{"compound": "trigonal In5AlAs3Bi3", "space_group": "P3m1", "system": "-3% [11-20] uniaxial strain", "method": "N12", "remark": "without LO-TO splitting", "highest zone-center phonon [cm⁻¹]": 338}
{"compound": "L10 CoPt", "space_group": "P4/mmm", "observed": "volume 13.34 Å³/atom (diffraction)", "method": "PET-OMat-S (machine-learned potential)", "volume [Å³ per atom]": 13.4}
{"compound": "monoclinic NbVCo10", "space_group": "C2/m", "method": "r2SCAN+rVV10", "remark": "doubtful: it includes the strain energy of another functional's geometry", "formation energy [eV per atom]": 0.01}
{"compound": "orthorhombic Al3B2As5", "space_group": "Imm2", "system": "biaxially strained by -1.5% in the (100) plane", "method": "PET-MAD-S 1.6+D3(BJ) (machine-learned potential)", "energy relative to the unstrained cell [meV/atom]": 5.950, "mean in-plane stress, positive in tension [GPa]": -3.456}
{"compound": "tetragonal CuAsO4", "space_group": "I-4", "method": "PET-MAD-S 1.6 (machine-learned potential)", "elastic constant C44 [GPa]": 28.45, "Poisson's ratio (Hill average)": 0.225, "longitudinal speed of sound in a polycrystal [km/s]": 4.413, "transverse speed of sound in a polycrystal [km/s]": 2.630, "elastic Debye temperature [K]": 368.4}
{"compound": "orthorhombic Zr2Fe2Al", "space_group": "Immm", "method": "r2SCAN meta-GGA", "computed band gap [eV]": 0.00}
{"compound": "trigonal YHf2N3", "space_group": "P-3m1", "system": "-1% [0001] uniaxial strain", "method": "DFT-LDA", "density of states within about 0.2 eV of the Fermi level [states/eV per atom]": 0.252}
{"compound": "Ta4FeCo", "space_group": "I422", "method": "r2SCAN meta-GGA", "remark": "without LO-TO splitting", "highest zone-center phonon [cm⁻¹]": 304}
{"compound": "monoclinic Rb2ZrCl2I4", "space_group": "C2/m", "method": "HSE06 hybrid DFT", "lattice constant a [Å]": 13.21, "lattice constant b [Å]": 8.268, "lattice constant c [Å]": 6.773, "density [g/cm³]": 3.841, "mean distance to the nearest neighbour [Å]": 2.877, "β of the conventional cell [°]": 100.6}
{"compound": "rhombohedral Zr6CSb", "space_group": "R-3", "method": "r2SCAN+rVV10", "density of states within about 0.2 eV of the Fermi level [states/eV per atom]": 0.528}
{"compound": "orthorhombic HfSn2GeO8", "space_group": "Cmm2", "method": "HSEsol", "computed band gap [eV]": 3.57}
{"compound": "tetragonal BeCu2SiS4", "space_group": "I-42m", "method": "DFT (PBEsol)", "remark": "without LO-TO splitting", "highest zone-center phonon [cm⁻¹]": 570}
{"compound": "monoclinic CsKAuSb", "space_group": "P21/m", "method": "rev-vdW-DF2", "volume [Å³ per atom]": 37.8}
{"compound": "monoclinic Ga2S3", "space_group": "Cc", "system": "-1.5% [010] uniaxial strain", "observed": "unstrained Ga2S3 (Cc): volume 21.34 Å³/atom (294 K, diffraction)", "method": "DFT (PBEsol)", "volume [Å³ per atom]": 21.2}
{"compound": "monoclinic Y3Sc2GaN6", "space_group": "C2/m", "method": "OFR2", "remark": "doubtful: it includes the strain energy of another functional's geometry", "formation energy [eV per atom]": -1.64}
{"compound": "cubic BaZrO3", "space_group": "Pm-3m", "observed": "highest zone-centre phonon 516 cm⁻¹ (cubic perovskite, single crystal, infrared reflectivity with Kramers-Kronig analysis)", "method": "r2SCAN meta-GGA", "remark": "without LO-TO splitting", "highest zone-center phonon [cm⁻¹]": 495}